DFT results

| Crystal | Space group | Case | Method | Remark | Result | experiment |
|---|---|---|---|---|---|---|
| α′-Ag$_3$In | - | - | GGA-PBEsol | - | cell volume per atom 17.7 Å³/atom | volume = 17.79 Å³/atom (diffraction) |
| GaAl3N4 | P-4m2 | - | GGA-PBEsol | - | mass per unit volume 4.010 g/cc; nearest-neighbor distance averaged over all atoms 1.901 Å; unit-cell edge length a 3.120 Å; c lattice constant 8.795 Å; average distance from the N site to its 4 nearest neighbors 1.909 Å | - |
| Si$_3$NbN$_4$ | Pm$\bar{3}$m, #221 | - | GGA-PBE | - | lowest optical phonon frequency at Γ (imaginary shown as negative) -336.7 cm⁻¹ | - |
| Na$_3$LiBr$_4$ | Pm$\bar{3}$m, #221 | - | PBE+D3(BJ) | - | CBM effective mass 0.33 m₀ | - |
| B$_2$NP | P3m1, #156 | +0.75% biaxial strain in the (0001) plane | r²SCAN | - | theoretical lowest direct band-gap energy E$_{dir}$ 0.923 eV | - |
| GaBAs$_2$ | R3m, #160 | +1.5% uniaxial strain along [0001] | GGA-PBEsol | - | average lateral strain -0.288 % | - |
| TaWVRu | F$\bar{4}$3m, #216 | - | r²SCAN | - | formation energy from the elements -0.17 eV atom⁻¹ | - |
| rock-salt NaCl | Fm-3m | -1.6% uniaxial strain along [110] | PBE+D3(BJ) | - | E$_{strain}$ 0.590 meV atom⁻¹; uniaxial normal stress (compression negative) -0.615 GPa | - |
| L12 LaPd3 | Pm-3m | -3.6% biaxial strain in the (001) plane | r²SCAN | - | lowest optical phonon frequency at Γ (imaginary shown as negative) 85.72 cm⁻¹ | - |
| SiC (carborundum) | P6$_3$/mmc, #194 | - | r²SCAN | doubtful: it includes the strain energy of another functional's geometry | total energy per atom referenced to the zinc-blende (B3) structure 861.8 meV atom⁻¹ | - |
| Al$_4$PSb$_3$ | R3m, #160 | - | GGA-PBEsol | - | lowest optical phonon frequency at Γ (imaginary shown as negative) 41.99 cm⁻¹; κ$_l$,avg (300 K) 19.54 W m⁻¹ K⁻¹; 300 K lattice thermal conductivity (LTC) transverse to the c axis 22.04 W m⁻¹ K⁻¹; κ$_l$,avg (300 K, no isotope scattering) 19.79 W m⁻¹ K⁻¹ | - |
| B2 muriate of potash | - | - | PBEsol0 | - | theoretical lowest direct band-gap energy E$_{dir}$ 7.310 eV | KCl (NaCl type, Fm-3m): band gap = 8.5 eV |
| LiZnN | F-43m | at 10 GPa | r²SCAN | - | theoretical lowest direct band-gap energy E$_{dir}$ 1.386 eV | LiZnN (F-43m) at ambient pressure: band gap = 1.98 eV (photoacoustic spectroscopy) |
| beta-PdCu | - | +3% biaxial strain in the (110) plane | r²SCAN | - | cell volume per atom 13.7 Å³/atom | unstrained PdCu (Pm-3m): volume = 13.34 Å³/atom (diffraction) |
| AlB2-type NbB2 | P6/mmm | at 4 GPa | GGA-PBEsol | - | intrinsic resistivity at 300 K 8.0 μΩ·cm | NbB2 (P6/mmm) at ambient pressure: resistivity = 12 μΩ cm (298 K, probably sintered sample) |
| Cu$_2$TlS$_2$ | I4/mmm, #139 | - | PET-OMAD-S (machine-learned potential) | - | cell volume per atom 18.3 Å³/atom | volume = 19.09 Å³/atom (diffraction) |
| rock-salt zirconium(IV) carbide | Fm$\bar{3}$m, #225 | - | GGA-PBEsol | - | bulk modulus B$_0$ 237 GPa | bulk modulus = 220 GPa (single crystal, 298 K) |
| LiZnP (lithium zinc phosphide) | F$\bar{4}$3m, #216 | at 12 GPa | HSE | - | theoretical lowest direct band-gap energy E$_{dir}$ 3.426 eV | - |
| Ag$_2$AlGaTe$_4$ | I$\bar{4}$, #82 | - | PBE+D3 | - | CBM effective mass 0.09 m₀ | - |
| beta-SrCN2 | R-3m | - | mBJ | - | CBM effective mass 0.87 m₀ | - |
| AlB2-type scandium diboride | P6/mmm, #191 | - | PET-OMAD-S (machine-learned potential) | without LO-TO splitting | highest Γ-point phonon frequency 767 cm⁻¹ | - |
| Zn2STe | P-4m2 | +1.2% biaxial strain in the (001) plane | Stillinger-Weber (force field) | - | E$_{strain}$ 2.685 meV atom⁻¹; mean in-plane stress (negative in compression) 1.442 GPa | - |
| rorisite (CaFCl) | - | - | HSEsol | - | theoretical lowest direct band-gap energy E$_{dir}$ 7.131 eV | - |
| TaWC | P3m1, #156 | - | PET-MAD-S 1.6 (machine-learned potential) | - | bulk modulus B$_0$ 292 GPa | - |